Calculated properties

Calculations on Fe2Co (space group P-3m1) with r2SCAN+rVV10 yield a calculated energy gap of 0.00 eV.
Calculations on BeCu2 (space group I4/mmm) with DFT (r2SCAN) yield a calculated energy gap of 0.00 eV.
With hybrid DFT (HSE06), we obtain for Mn3BiI3 (space group Pm) (on the lattice of Zn3BiI3) (remark: doubtful) a calculated energy gap of 0.63 eV.
With hybrid DFT (HSE06), we obtain for ScAuPb (space group F-43m) a calculated energy gap of 0.21 eV.
With hybrid DFT (HSE06), we obtain for ordered Ga0.625Al0.375P0.625As0.375 (space group P3m1) (on the lattice of In5Al3P5As3) a calculated energy gap of 1.20 eV.
With rVV10, we obtain for MgAgCu (space group P4/nmm) a calculated energy gap of 0.00 eV.
With TASK, we obtain for BAl4As4Sb (space group Imm2) a calculated energy gap of 0.87 eV.
With DFT (PBEsol), we obtain for SrCaO2 (space group P4/mmm) (1 + 1 superlattice) a calculated energy gap of 3.24 eV.
Calculations on ScTi2B6 (space group P6/mmm) (on the lattice of ScV2B6) with hybrid DFT (HSE06) yield a calculated energy gap of 0.00 eV.
In experiments on C (diamond, Fd-3m), the band gap is 5.45 eV (undoped). With hybrid DFT (HSE06), we obtain for C (space group Fd-3m) (+2.25% shear strain between [001] and [110]) a calculated energy gap of 5.28 eV.
With BEEF-vdW, we obtain for ZrIr2Pd (space group P4/mmm) (on the lattice of ZrIr2Ni) a calculated energy gap of 0.00 eV.
Calculations on SrB2O4 (space group Cccm) (on the lattice of CaB2O4) with DFT (PBEsol) yield a calculated energy gap of 5.80 eV.
With hybrid DFT (HSE06), we obtain for NaPSSe2 (space group Immm) a calculated energy gap of 2.04 eV.
Calculations on Au3Ag2In (space group P-6m2) with r2SCAN+SOC yield a calculated energy gap of 0.00 eV.
Calculations on Hf2GaO (space group Cm) with DFT (r2SCAN) yield a calculated energy gap of 0.00 eV.
Calculations on TeSe2 (space group C2) (-1.5% biaxial strain in the (010) plane) with GAM yield a calculated energy gap of 0.75 eV.
With RS-DDH, we obtain for ordered Mg0.2Zn0.8S0.6Te0.4 (space group Imm2) (-1% uniaxial strain along [100]) a calculated energy gap of 2.04 eV.
With MN15-L, we obtain for CaOCl (space group C2/m) a calculated energy gap of 4.09 eV.
Calculations on ordered In0.5Ga0.5Se (space group P3m1) with RS-DDH yield a calculated energy gap of 1.41 eV.
Calculations on AlSiS (space group R-3m) with r2SCAN+D3(BJ) yield a calculated energy gap of 1.13 eV.
Calculations on BeO2 (space group Pa-3) (-1% biaxial strain in the (001) plane) with DFT (PBEsol) yield a calculated energy gap of 4.10 eV.
With DFT (r2SCAN), we obtain for Sn4PbSe5 (space group I4/m) (at 8 GPa) a calculated energy gap of 0.00 eV.
Experimentally, unstrained Cr3Si (A15, Pm-3n) has a band gap of 0 eV (metallic, no gap). With hybrid DFT (HSE06), we obtain for Cr3Si (space group Pm-3n) (-3% biaxial strain in the (111) plane, other dimensions held) a calculated energy gap of 0.00 eV.
With N12-SX, we obtain for K2HfH6 (space group P-62m) (+1% biaxial strain in the (0001) plane) a calculated energy gap of 5.00 eV.
Calculations on FrBrCl (space group C2/m) (at 2 GPa) with DFT (r2SCAN) yield a calculated energy gap of 2.61 eV.
Calculations on ordered Ba0.5Sr0.5SeO3 (space group R-3) with r2SCANh+SOC yield a calculated energy gap of 5.54 eV.
As measured, MgSiAs2 (I-42d) has a band gap of 1.83 eV. With HSEsol, we obtain for chalcopyrite MgSiAs2 (space group I-42d) a calculated energy gap of 1.75 eV.
With hybrid DFT (HSE06), we obtain for Hf2N2S (space group Immm) (-3.6% uniaxial strain along [010]) a calculated energy gap of 3.16 eV.
In the lab, ScNbO4 (monoclinic wolframite-type, P2/c) shows a band gap of 4.8 eV (powder, UV-vis diffuse reflectance). Calculations on ScNbO4 (space group I4_1/a) with hybrid DFT (HSE06) yield a calculated energy gap of 4.95 eV.
With DFT (LDA), we obtain for ordered In0.5GaAl0.5NAs (space group Pm) (at 4 GPa) a calculated energy gap of 0.00 eV.
With hybrid DFT (HSE06), we obtain for SnSiGe2 (space group Fmm2) a calculated energy gap of 0.34 eV.
Calculations on HgV2O6 (space group Amm2) with hybrid DFT (HSE06) yield a calculated energy gap of 2.84 eV.